| compound | space group | theory | volume [Å³/atom] | experiment |
|---|---|---|---|---|
| Li₂CrO₃ | Immm | r²SCAN+U | 8 | - |
| ZnAuPS₄ | I4̄ | r²SCAN | 22 | - |
| Co₂ZnSi | Fm3̄m | r²SCAN | 11 | - |
| RbNaI₂ | R3̄m | r²SCAN+rVV10 | 40 | - |
| CsIBrF | P4mm | r²SCAN+rVV10 | 35 | - |
| Tl₄OF₂ | R3̄m | r²SCAN+rVV10 | 23 | - |
| BaCaCu₂Si₂ | P3̄m1 | r²SCAN | 22 | - |
| CsNbTeBr4 | Imm2 | r²SCAN | 39 | - |
| Li₂MgSi | F4̄3m | r²SCAN | 16 | - |
| BaMg₄P | Cmcm | r²SCAN | 24 | - |
| Pt₂TeSe | R3m | optB86b-vdW | 21 | - |
| Sr2GaSiC6 | P-6m2 | GGA-PBEsol | 15 | - |
| YbBr₂ | Pnnm | r²SCAN+rVV10 | 32 | volume 33.46 Å³/atom (diffraction) |
| LiTaF₆ | R3̄ | r²SCAN | 13 | - |
| ZnSi₃P₂ | Imm2 | r²SCAN | 19 | - |
| Cs₂SeF₆ | P3̄m1 | r²SCAN+rVV10 | 18 | - |
| NaBF₄ | Pmn2₁ | r²SCAN | 12 | NaBF4 (Cmcm): volume 12.11 Å³/atom (diffraction) |
| MgPdAl₂ | Cmcm | r²SCAN | 17 | - |
| MgMoSi₂ | P4/mmm | r²SCAN+rVV10 | 15 | - |
| Sr₂PdH₄ | I4/mmm | r²SCAN | 15 | - |
| Ra₃Ga₃NbSi₂O₁₄ | C2 | r²SCAN | 15 | - |
| YSc₂Se₃Cl₃ | Pmmn | r²SCAN+rVV10 | 26 | - |
| PtB | P3̄m1 | GGA-PBE | 12 | PtB (P63/mmc): volume 9.91 Å³/atom (diffraction) |
| AgAuS | C2/m | GGA-PBEsol | 19 | - |